formula	space group	case	method	remark	result	experiment
orthorhombic Zr3AlO	Cmcm	-	r²SCAN	-	surface energy of the most stable facet and termination 1.63 J/m²; work function Φ for the most stable facet and termination 3.78 eV	-
monoclinic K4Fe2O5	P2_1/c	-	r2SCAN+U	-	atomic volume 16.7 Å^3/atom	-
Y3Si6N11	P4bm	-	an estimate of Ce³⁺'s light (PBEsol ΔSCF and a learned potential's force constants)	-	estimated ΔE_Stokes(Ce³⁺) 0.33 eV; estimated FWHM of each of the two Ce³⁺ emission bands at room temperature 255 meV	-
trigonal platinum ditelluride	P-3m1	-	r2SCAN+rVV10	-	formation enthalpy -0.43 eV per atom	formation enthalpy -81 kJ/mol (powder, 298.15 K, calorimetry)
ScPt2In	Fm-3m	(111) surface	r²SCAN	-	work function 4.51 eV	-
orthorhombic SrICl	Pnma	H(i) defect	the study of a defect (r2SCAN+rVV10, against HSE06's band edges)	-	ΔE_f of the defect at midgap under optimal growth conditions for its formation 2.65 eV	-
rhombohedral Sr7Zn2S8	R-3m	no spin	r²SCAN	-	formation enthalpy -2.04 eV per atom	-
orthorhombic TaWB	Cmcm	-	r²SCAN	-	atomic volume 12.8 Å^3/atom	-
orthorhombic BaNi2Cd	Pmma	-	r²SCAN	the magnetic order is undecided	highest magnetic moment on any atom 0.24 μ_B; saturation magnetic polarisation J_s 0.05 T; magnitude of the spin polarization at the Fermi level 17 %; energy by which FM order is favored over the best competing order 2 meV per magnetic atom	-
KAgIn	P21/m	-	r²SCAN	-	rigidity modulus 8 GPa; Young's modulus 21 GPa	-
orthorhombic VCr2B4 (001) surface	Immm	-	r²SCAN	-	surface energy per unit area 2.72 J/m²	-
orthorhombic Ba2Ag5Al5	Amm2	-	r²SCAN	-	atomic volume 22.1 Å^3/atom	-
YPtAs	P63/mmc	-	r2SCAN+rVV10	metallic, and in good metals electrons carry most of the heat	electronic part of the thermal conductivity (WF law, r2SCAN, 300 K) 17.00 W m⁻¹ K⁻¹; Debye-averaged speed of sound 2.55 km/s; maximum sound velocity over all directions 4.92 km/s; min. single-crystal sound speed (all directions) 2.17 km/s; acoustic impedance Z (polycrystal) 44.1 MRayl; amorphous limit of the lattice thermal conductivity at room temperature from the Cahill model 0.64 W m⁻¹ K⁻¹	-
rhombohedral Mn3Fe3Si2 (01-18) surface	R3m	-	r²SCAN	-	surface energy per unit area 1.91 J/m²	-
monoclinic ZnAlGeAs3	Cm	-	r2SCAN+rVV10	-	formation enthalpy -0.33 eV per atom	-
OsW7S16	Cm	(001) surface, another cut	r2SCAN+rVV10	-	surface energy per unit area 0.19 J/m²	-